Calculated properties

* Nb₂InO₆ (C2/m, No. 12): DFT (r2SCAN) lattice parameter along the a axis 10.03 Å, b-axis lattice constant 3.809 Å, lattice parameter c 7.116 Å, mass density 5.411 g/cm³, average nearest-neighbor distance ⟨dNN⟩ 1.931 Å, β angle of the conventional unit cell 116.4 °
* C18H12N4 (P-1), at 2 GPa: HSE06+D3 lattice parameter along the a axis 6.280 Å, b-axis lattice constant 7.123 Å, lattice parameter c 7.753 Å, mass density 1.462 g/cm³, average nearest-neighbor distance ⟨dNN⟩ 1.138 Å, smallest first-neighbour distance of hydrogen 1.079 Å; vs observed: C18H12N4 (P-1): a = 6.389, b = 7.608, c = 8.311 Å (single crystal, 295 K, single-crystal X-ray diffraction, on the paper's own axes)
* β-berlinite (aluminium phosphate), -2% biaxial strain in the (0001) plane: DFT (r2SCAN) lattice parameter along the a axis 5.012 Å, lattice parameter c 11.54 Å, mass density 2.420 g/cm³, average nearest-neighbor distance ⟨dNN⟩ 1.551 Å, smallest first-neighbour distance of aluminum 1.723 Å, maximum first-shell Al–neighbour separation r_max 1.723 Å; vs observed: unstrained AlPO4 (P3121): density = 2.57 g/cm³ (printed as specific gravity); unstrained AlPO4 (high-quartz, P6422): a = 5.029, c = 11.05 Å (high-temperature form)
* Ta₆O (C2/m, No. 12): DFT (r2SCAN) lattice parameter along the a axis 9.410 Å, b-axis lattice constant 11.28 Å, lattice parameter c 5.115 Å, mass density 15.97 g/cm³, average nearest-neighbor distance ⟨dNN⟩ 2.279 Å, β angle of the conventional unit cell 122.4 °
* Hf2Ti4PdSb (Pm): DFT (r2SCAN) lattice parameter along the a axis 5.242 Å, b-axis lattice constant 5.222 Å, lattice parameter c 5.290 Å, mass density 8.906 g/cm³, average nearest-neighbor distance ⟨dNN⟩ 2.634 Å, β angle of the conventional unit cell 90.14 °
* BaCuGa₂ (Cmcm, No. 63): DFT (r2SCAN) lattice parameter along the a axis 4.136 Å, b-axis lattice constant 12.34 Å, lattice parameter c 7.161 Å, mass density 6.187 g/cm³, average nearest-neighbor distance ⟨dNN⟩ 2.707 Å
* C₈H₁₀N₁₄O₄ (P-1, No. 2): HSE06+D3 lattice parameter along the a axis 5.376 Å, b-axis lattice constant 6.866 Å, lattice parameter c 10.48 Å, mass density 1.696 g/cm³, average nearest-neighbor distance ⟨dNN⟩ 1.176 Å, smallest first-neighbour distance of hydrogen 1.016 Å
* TaNb3N4 (P21/m): DFT (r2SCAN) lattice parameter along the a axis 6.240 Å, b-axis lattice constant 4.354 Å, lattice parameter c 7.086 Å, mass density 9.889 g/cm³, average nearest-neighbor distance ⟨dNN⟩ 2.137 Å, β angle of the conventional unit cell 115.9 °